Computed values

DFT-HSE06 predicts that HgAu2SiSe3Te (Cm) (on the lattice of Ag2HgSiSe3Te) (remark: doubtful) has a theoretical band gap of 0.43 eV. DFT-r2SCAN gives VNbTaO6 (Cm) (spins parallel) a theoretical band gap of 0.58 eV. TPSS predicts that D022 Pd3Nb (I4/mmm) (+3% biaxial strain in the (110) plane) has a density of states within about 0.2 eV of the Fermi level of 0.493 states/eV per atom and a mean Fermi velocity of 4.426 10⁵ m/s. PET-OMAD-S (machine-learned potential) predicts that YPd5Se (P4/mmm) (+3% uniaxial strain along [001], other dimensions held) has an energy relative to the unstrained cell of 8.950 meV/atom and a uniaxial stress, positive in tension of 5.526 GPa. r2SCAN+rVV10+SOC predicts that BeHg2ZnTe4 (P-4m2) has a mean electron effective mass of 0.07 m_e. DFT-PBEsol predicts that SrAu2Ga2 (P4/nmm) has a density of states within about 0.2 eV of the Fermi level of 0.427 states/eV per atom. DFT-HSE06 gives CaBeO2 (I-42d) (+1.5% biaxial strain in the (001) plane, other dimensions held) a mean distance to the nearest neighbour of 1.849 Å, a shortest distance from Be to its first shell of neighbours of 1.686 Å and a longest distance from Be to its first shell of neighbours of 1.686 Å. BLYP+D3 predicts that Sr4SeTe3 (Cmmm) (-1.2% uniaxial strain along [100]) has a hole mass (harmonic mean over directions) of 0.373 m_e. PBEsol+DMFT gives Sc2Co3Sn2 (R3m) a largest lasting moment of a d shell in the paramagnet of 0.190 μB, a largest instantaneous moment of a d shell of 1.403 μB and a mass enhancement of the quasiparticles of 1.286. vdW-DF-C09 gives TiAl2MgO6 (P-3m1) (on the lattice of MgAl2ZrO6) a theoretical band gap of 0.23 eV. rev-vdW-DF2 gives krypton (P63/mmc) (at 8 GPa) a volume of 28.4 Å³/atom. HSE06+D3 predicts that C9H6CrO3 (P21/m) has a volume of 11.2 Å³/atom. Experiment gives C9H6CrO3 (P21/m) a volume of 11.10 Å³/atom (100 K, diffraction).